First-principles data

* MnNi14Ir in Amm2: r2SCAN+SOC orbital magnetic moment of manganese with spins along the a axis 0.042 μ_B, orbital magnetic moment of iridium with spins along the a axis 0.004 μ_B, orbital moment per Mn atom (M ∥ c) 0.040 μ_B, orbital moment per Ir atom (M ∥ c) 0.021 μ_B
* FeNi6Pt in #187: r2SCAN+SOC magneto-crystalline anisotropy energy density K_MCA 0.54 MJ/m³, magneto-crystalline anisotropy energy E_MCA 0.044 meV per magnetic atom, magnetic anisotropy field HK 1.3 T, dimensionless magnetic hardness (κ) 0.80, upper bound on (BH)_max 212 kJ/m³
* rock-salt lithium iodide: rVV10 TO phonon wavenumber at the Brillouin zone centre 130 cm⁻¹; vs measured: zone-centre TO phonon = 144 cm⁻¹ (NaCl structure)
* Ba3(BO3)As in #194, nitrogen substituting for oxygen (NO): r2SCAN with HSE06 band edges (remark: further charges may be stable) acceptor ionization energy (0/−1) 0.55 eV
* AuInZrS3 in #63, 197Au Mössbauer spectroscopy: DFT (r2SCAN) electric quadrupole splitting at the gold nucleus -3.01 mm/s, principal component of the electric field gradient at the gold site -27.5 ×10²¹ V/m², quadrupole asymmetry parameter for gold 0.44
* platinic sulfate in #12, at 300 K: r2SCAN+rVV10 lattice contribution to the thermal conductivity along a within one grain of size 100 nm 1.6 W m-1 K-1, lattice contribution to the thermal conductivity along b within one grain of size 100 nm 0.56 W m-1 K-1, c-axis κph within one 100 nm crystallite 12 W m-1 K-1
* Zr4IrAu in #216: DFT (r2SCAN) magnitude of CQ(Au) 188 MHz, position of the highest-frequency peak in the gold NQR spectrum 94.2 MHz
* TaSe2/monolayer BiOCl junction: r2SCAN+rVV10 with HSE06 band edges (remark: this method failed a lab check: a barrier's change between two contacts, against spectra) n-type Schottky barrier height 0.791 eV
* IrSn2 on InAlAs2(001): DFT (r2SCAN) specific interfacial energy 0.90 J m⁻²
* niobium iron antimonide in #216: revTPSS length of lattice vector a 5.891 Å; vs measured: a = 5.95 Å (half-Heusler, ceramic)
* Cs2AgPuCl6 in #225: r2SCAN+rVV10 shifted to the HSE06 gap Abbe's number 40
* AgBi2IrO8 in #65: DFT (r2SCAN) principal component of the electric field gradient at the silver site 7.20 ×10²¹ V/m², quadrupole asymmetry parameter for bismuth 0.09
* Co2MoSi in #123: r2SCAN+SOC magneto-crystalline anisotropy energy density K_MCA -0.94 MJ/m³, magneto-crystalline anisotropy energy E_MCA -0.13 meV per magnetic atom
* Ir2InSi in #10: DFT (r2SCAN) quadrupole asymmetry parameter for silicon 0.29
* K2Ag4S3 in #12: r2SCAN+SOC (remark: The undoped crystal's own electrons and holes change the coefficient by 10 μV/K or more up to 10¹⁹ per cm³ at 600 K and up to 10¹⁹ at 900 K, and the second set's often at heavier doping and lower temperature too. Those values hang on the gap, and on giving electrons and holes the same relaxation time. r2SCAN usually makes a gap too narrow. HSE06 gives these bands a gap of 0.88 eV) thermopower S (undoped, T = 900 K) 9 μV K⁻¹
* La3AuSnSe7 in #173: r2SCAN+rVV10 magnitude of CQ(Au) 478 MHz, position of the highest-frequency peak in the gold NQR spectrum 239 MHz
* As2TeSe2 in #12, antisite tellurium on the arsenic sublattice (TeAs), site 4i at 0.12 0 0.43, in the growth that favours it most: r2SCAN+rVV10 with HSE06 band edges formation energy (EF = Eg/2) 0.56 eV
* Tl2Sr(SeO4)2 in R-3m, holes: HSE06+SOC thermoelectric power at 900 K and a carrier density of 1e+18 cm⁻³ 864 μV K⁻¹, thermoelectric power at 900 K and a carrier density of 1e+19 cm⁻³ 666 μV K⁻¹, thermoelectric power at 900 K and a carrier density of 1e+20 cm⁻³ 468 μV K⁻¹, thermoelectric power at 900 K and a carrier density of 1e+21 cm⁻³ 268 μV K⁻¹
* Zn4InAs3 in #166, mobile electrons: HSE06+SOC thermoelectric power at 300 K and a carrier density of 1e+19 cm⁻³ -6 μV K⁻¹
* La3AuGe in #2: DFT (r2SCAN) principal component of the electric field gradient at the gold site 15.9 ×10²¹ V/m², quadrupole asymmetry parameter for gold 0.88, magnitude of CQ(Au) 210 MHz, position of the highest-frequency peak in the gold NQR spectrum 118 MHz
* Y2PtAl3 in #166: DFT (r2SCAN) principal component of the electric field gradient at the platinum site 6.60 ×10²¹ V/m², quadrupole asymmetry parameter for platinum 0.00
* V12AuSi3 in #47, 197Au Mössbauer spectroscopy: DFT (r2SCAN) electric quadrupole splitting at the gold nucleus -0.69 mm/s, principal component of the electric field gradient at the gold site -5.99 ×10²¹ V/m², quadrupole asymmetry parameter for gold 0.70
* NaScBr3 in #2: r2SCAN+rVV10 shifted to the HSE06 gap α at 589 nm (direct transitions only) 8.4 per μm, limiting efficiency of a 0.5-micrometre-thick solar cell based on the direct absorption spectrum 31.8 %
* KLi4NbO5 in #2, tungsten substituting for niobium (WNb), in the growth that favours it most: r2SCAN with HSE06 band edges energy of formation for net charge +1 with the electron chemical potential at the VBM -3.32 eV, energy of formation for net charge 0 with the electron chemical potential at the VBM 0.85 eV, energy of formation for net charge -1 with the electron chemical potential at the VBM 5.92 eV
* Sr6MgAu in #38, 197Au Mössbauer spectroscopy: DFT (r2SCAN) electric quadrupole splitting at the gold nucleus 1.25 mm/s, principal component of the electric field gradient at the gold site 11.8 ×10²¹ V/m², quadrupole asymmetry parameter for gold 0.00
* TiTaCr in #38: DFT (r2SCAN) Curie–Weiss θ -367 K
* lithium iridate in #15: DFT (r2SCAN) mh at 7° to [001] 7.8 m0, hole effective mass at 7° from the normal to the bc plane 16 m0, hole mass along the b-axis 22 m0
* NaAuThTe3 in #63: r2SCAN+rVV10 principal component of the electric field gradient at the gold site -4.64 ×10²¹ V/m², quadrupole asymmetry parameter for gold 0.45
* NiRh2IrAl4 in #166: DFT (r2SCAN) C44 79.7 GPa, C14 -30.1 GPa
* Ba6Ge2N in #14: DFT (r2SCAN) me*[010] 0.81 m0, electron effective mass perpendicular to the ab plane 0.84 m0, conduction-band effective mass along a 15 m0
* rutile germanium oxide, germanium monovacancy (VGe): r2SCAN with HSE06 band edges no. of unpaired electrons for defect charge +2 2, no. of unpaired electrons for defect charge +1 1, no. of unpaired electrons for defect charge 0 0.00, no. of unpaired electrons for defect charge -2 2, no. of unpaired electrons for defect charge -3 1, no. of unpaired electrons for defect charge -4 0.00
* NbMn4Ir in F-43m, 193Ir Mössbauer spectrum: DFT (r2SCAN) electric quadrupole splitting at the iridium nucleus -0.41 mm/s, principal component of the electric field gradient at the iridium site -2.65 ×10²¹ V/m², quadrupole asymmetry parameter for iridium 0.00